First-principles data

crystal  space group  case  functional  remark  result  observed
zincite (zinc oxide)  -  +1% [1-100] uniaxial strain  DFT (LDA)  -  hole mass (harmonic mean over directions) 0.449 m_e; energy relative to the unstrained cell 0.370 meV/atom; uniaxial stress, positive in tension 1.228 GPa  unstrained ZnO (P63mc): hole mass 0.59 m_e (overall value)
6H-SiC  P63mc  -  DFT-PBEsol  -  hole mass (harmonic mean over directions) 0.623 m_e  hole mass 1 m_e (6H, p-type, Hall measurements)
BeSO4  F-43m  -  PBE+D3(BJ)  doubtful  hole mass (harmonic mean over directions) 1.813 m_e  -
elpasolite YNaRb2F6  -  -  vdW-DF-cx  doubtful  hole mass (harmonic mean over directions) 4.517 m_e  -
SnMg2GeN4  Pc  -  mBJ  -  hole mass (harmonic mean over directions) 0.713 m_e  -
Pb2LiO6I  Fm-3m  -  DFT (r2SCAN)  doubtful  hole mass (harmonic mean over directions) 1.732 m_e  -
antifluorite magnesium germanide  Fm-3m  pressure: 0.5 GPa  DFT (r2SCAN)  -  hole mass (harmonic mean over directions) 0.204 m_e; melting point 1467 K  Mg2Ge (Fm-3m) at ambient pressure: hole mass 0.31 m_e (quoted in a review), melting point 1388 K
AlTaO4  Cmc21  at 5 GPa  DFT (r2SCAN)  doubtful  hole mass (harmonic mean over directions) 1.191 m_e  -
SbNbC2  -  two-dimensional structure, uniaxial strain of +2.4% in the sheet plane, transverse to the shortest primitive vector  GLLB-SC  -  hole mass (harmonic mean over directions) 0.822 m_e  -
Al2GaN2P  P2_1  -  DFT-PBE  doubtful  hole mass (harmonic mean over directions) 0.484 m_e  -
Al5P4As  I-4m2  -  DFT-PBE  -  hole mass (harmonic mean over directions) 0.332 m_e  -
NbRb3O8  I-42m  lattice parameters set to K3NbO8 values  DFT-PBE  doubtful  hole mass (harmonic mean over directions) 3.609 m_e  -
Ti3SiO8  Cmmm  -  DFT-PBEsol  -  hole mass (harmonic mean over directions) 2.260 m_e  -
KMgYN2  P-4m2  at 4 GPa  revPBE+SOC  doubtful  hole mass (harmonic mean over directions) 2.854 m_e  -
Zn2Cd3S3Se2  Cm  +1.5% [001] uniaxial strain  DFT-PBEsol  -  hole mass (harmonic mean over directions) 0.247 m_e; energy relative to the unstrained cell 1.229 meV/atom; uniaxial stress, positive in tension 1.235 GPa  -
ZnMgO2  P3m1  biaxially strained by -1% in the (10-10) plane  PBE+D3  doubtful  hole mass (harmonic mean over directions) 0.771 m_e  -
Sc2Al3BN6  P3m1  -  RPBE  -  hole mass (harmonic mean over directions) 1.388 m_e  -
MgLa2O4  I4/mmm  +2.4% uniaxial strain along [110]  DFT (LDA)  doubtful  hole mass (harmonic mean over directions) 1.752 m_e  -
GeSi5C6  P3m1  -  GLLB-SC  -  hole mass (harmonic mean over directions) 0.693 m_e  -
BiGaO3  R-3c  -  DFT (r2SCAN)  -  hole mass (harmonic mean over directions) 0.991 m_e  -
TiSnPb2O6  Fm-3m  -  WC  doubtful  hole mass (harmonic mean over directions) 0.800 m_e  -
WMoSe2Te2  P3m1  -1% biaxial strain in the (0001) plane  rev-vdW-DF2  -  hole mass (harmonic mean over directions) 1.387 m_e; energy relative to the unstrained cell 2.718 meV/atom; mean in-plane stress, positive in tension -1.870 GPa  -
Pb7S6Se  C2/m  +1% [001] uniaxial strain  DFT (r2SCAN)  -  hole mass (harmonic mean over directions) 0.149 m_e; energy relative to the unstrained cell 0.457 meV/atom; uniaxial stress, positive in tension 0.546 GPa  -
InAl3O6  Cm  +1.6% biaxial strain in the (001) plane, other dimensions held  DFT-PBEsol  doubtful  hole mass (harmonic mean over directions) 1.643 m_e  -